At the GGA-PBE level, cubic perovskite rubidium calcium fluoride shows a volume of 18.4 Å^3/atom. Measurements on it find a volume of 17.56 Å³/atom (diffraction).

At the GGA-PBE level, orthorhombic C1 Fe2 Nd1 Si1 (Cmcm, no. 63) (non-spin-polarized) shows a bulk modulus K of 163 GPa.